GeSi2N4 (Imma) by PBEsol => lattice constant a 5.583 Å, lattice constant b 5.603 Å, lattice constant c 7.913 Å, density 4.960 g/cm³, mean distance to the nearest neighbour 1.826 Å, mean distance from Ge to its 6 nearest neighbours 1.964 Å
NiZnAl4 (I422), Mn substituting for Ni, 1 in 4 by PBEsol => lattice constant a 6.071 Å, lattice constant c 4.765 Å, mean distance from the doped site to its 10 nearest neighbours 2.534 Å, change in volume per atom 0.308 %
ordered Cd0.75Zn0.25S (#215), In(Zn), 25% In-doped by LDA => lattice constant a 5.703 Å, mean distance from the doped site to its 4 nearest neighbours 2.506 Å, change in volume per atom 2.666 %
ordered Sc0.8Al0.2N (#166), Pb(Al), 1 of 4 replaced by PBE => lattice constant a 3.170 Å, lattice constant c 38.69 Å, mean distance from the doped site to its 6 nearest neighbours 2.276 Å, change in volume per atom 2.784 %
MgZn5O6 (#156), Ga(Zn) (site 4 of 5), 20% Ga-doped by PBEsol => lattice constant a 3.271 Å, lattice constant c 15.72 Å, mean distance from the doped site to its 4 nearest neighbours 1.971 Å, change in volume per atom 2.316 %
Fe2Ni (#164), Zn(Fe), 1 of 18 replaced by PBE => lattice constant a 4.042 Å, lattice constant c 2.476 Å, mean distance from the doped site to its 8 nearest neighbours 2.500 Å, change in volume per atom 0.497 %
molybdenum trioxide-II by rev-vdW-DF2 => lattice constant a 3.902 Å, lattice constant b 3.703 Å, lattice constant c 7.256 Å, density 4.686 g/cm³, mean distance to the nearest neighbour 1.770 Å, β of the conventional cell 103.4 ° [measured: a = 3.954, b = 3.687, c = 7.095 Å (on the paper's own axes); MoO3 (Pnma): density 4.696 g/cm³ (299 K)]
ordered HfSe1.5Te0.5 (#156), Sb(Se) (site 2 of 3), 1 of 12 replaced by PBE+D3(BJ) => lattice constant a 3.740 Å, lattice constant c 12.52 Å, mean distance from the doped site to its 3 nearest neighbours 2.887 Å, change in volume per atom 0.057 %
TiTaSi4 (#38) by PBEsol => lattice constant a 3.576 Å, lattice constant b 3.529 Å, lattice constant c 13.56 Å
rhodium (Rh), slab cut parallel to the (001) plane, ~12 Å thick by PBE => lattice constant a 2.708 Å, mean distance to the nearest neighbour 2.671 Å, height between the outermost atoms 9.433 Å
TaSnSe4 (#164) by PBE+D3(BJ) => lattice constant a 3.648 Å, lattice constant c 12.15 Å
Ba2H6CoO6 (#14) by PBE => lattice constant a 5.973 Å, lattice constant b 6.509 Å, lattice constant c 10.30 Å [measured: a = 6.085 Å (298 K, diffraction, on the paper's own axes)]
ordered Hf0.5Ti0.5SSe (#164), Nb(Hf), 1 of 4 replaced by PBE+D3(BJ) => lattice constant a 3.496 Å, lattice constant c 11.57 Å, mean distance from the doped site to its 6 nearest neighbours 2.599 Å, change in volume per atom -2.335 %
ordered Hf0.75Zr0.25O2 (#121), substitutional vanadium impurity at the hafnium site (site 2 of 2), 1 of 6 replaced by r2SCAN => lattice constant a 5.028 Å, lattice constant c 10.43 Å, mean distance from the doped site to its 4 nearest neighbours 1.843 Å, change in volume per atom -0.355 %
GaNb4Se8 (F-43m) by r2SCAN => lattice constant a 10.48 Å [measured: a = 10.44 Å (powder, 300 K, X-ray diffraction)]
Sn2GeSi5 (Amm2) by r2SCAN => lattice constant a 4.046 Å, lattice constant b 8.140 Å, lattice constant c 11.53 Å
CoNiAl2 (#123) by PBE => lattice constant a 2.891 Å, lattice constant c 5.700 Å
Al5P3As2 (R3m) by PBE => lattice constant a 3.956 Å, lattice constant c 48.46 Å, density 2.865 g/cm³, mean distance to the nearest neighbour 2.406 Å, shortest distance between two atoms 2.386 Å
GaAl2PAs2 (Imm2) by PBE => lattice constant a 4.003 Å, lattice constant b 12.00 Å, lattice constant c 5.657 Å, density 3.721 g/cm³, mean distance to the nearest neighbour 2.418 Å, shortest distance between two atoms 2.384 Å
Si2C3 (#119), B(C) (site 4 of 4), 1 of 30 replaced by PBE => lattice constant a 2.987 Å, lattice constant c 21.57 Å, mean distance from the doped site to its 4 nearest neighbours 1.909 Å, change in volume per atom 0.815 %
NiAs (Cmc21) by PBEsol => lattice constant a 10.79 Å, lattice constant b 6.223 Å, lattice constant c 4.956 Å, density 8.002 g/cm³, mean distance to the nearest neighbour 2.386 Å, shortest distance between two atoms 2.384 Å [measured: a = 10.857, b = 6.268, c = 5.034 Å (diffraction, on the paper's own axes); NiAs (niccolite, P63/mmc): density 7.5 g/cm³ (specific gravity of natural mineral)]
SnSSe (#156), P(S) (site 2 of 2), 1 of 8 replaced by PBE+D3(BJ) => lattice constant a 3.778 Å, lattice constant c 11.35 Å, mean distance from the doped site to its 3 nearest neighbours 2.618 Å, change in volume per atom -2.575 %
Ag3In2BiO6 (#12), Ti(In), 1 of 6 replaced by PBEsol => lattice constant a 5.828 Å, lattice constant b 10.10 Å, lattice constant c 6.603 Å, mean distance from the doped site to its 6 nearest neighbours 2.004 Å, change in volume per atom -1.400 %
ordered AlP0.5As0.5 (#160), biaxial ε_∥ = +4.5% in (0001) ∥ {111}_cubic by PBEsol => lattice constant a 4.119 Å, lattice constant c 18.88 Å
ScGaAl2O6 (#146) by PBE => lattice constant a 5.001 Å, lattice constant c 13.67 Å
Ba2ZrSnO6 (P4/mmm), N substituting for O (next to 2 Sn), 8.33% N by r2SCAN => lattice constant a 5.903 Å, lattice constant c 4.205 Å, mean distance from the doped site to its 2 nearest neighbours 2.120 Å, change in volume per atom 1.048 %
ordered Hf0.5Zr0.5O2 (#4) by PBEsol => lattice constant a 5.113 Å, lattice constant b 5.194 Å, lattice constant c 5.279 Å, density 8.018 g/cm³, mean distance to the nearest neighbour 2.078 Å, β of the conventional cell 99.58 °
Mg2CdZnS4 (I-42m), Sb substituting for Zn, under +1.2% of biaxial strain in the (001) plane, 1 in 4 by PBE => lattice constant a 5.781 Å, lattice constant c 11.43 Å, mean distance from the doped site to its 4 nearest neighbours 2.733 Å, change in volume per atom 3.077 %
Ba2TiZrO6 (Fm-3m), Bi substituting for Zr, 1 in 4 by PBEsol => lattice constant a 8.211 Å, mean distance from the doped site to its 6 nearest neighbours 2.185 Å, change in volume per atom 1.649 %
La2TiMoN4 (P-6m2), S substituting for N (next to 3 La, 1 N and 3 Ti), 1 in 16 by PBEsol => lattice constant a 3.176 Å, lattice constant c 11.83 Å, mean distance from the doped site to its 7 nearest neighbours 2.479 Å, change in volume per atom 2.766 %
Hf2Zr2C3 (#160), Cl(C) (site 3 of 3), 8.33% Cl-doped by PBEsol => lattice constant a 3.309 Å, lattice constant c 32.19 Å, mean distance from the doped site to its 6 nearest neighbours 2.477 Å, change in volume per atom 2.016 %
ordered Hg0.5Mg0.5S0.75Se0.25 (#156), Al(Hg) (site 1 of 2), 25% Al-doped by PBE => lattice constant a 4.176 Å, lattice constant c 13.44 Å, mean distance from the doped site to its 4 nearest neighbours 2.427 Å, change in volume per atom -2.188 %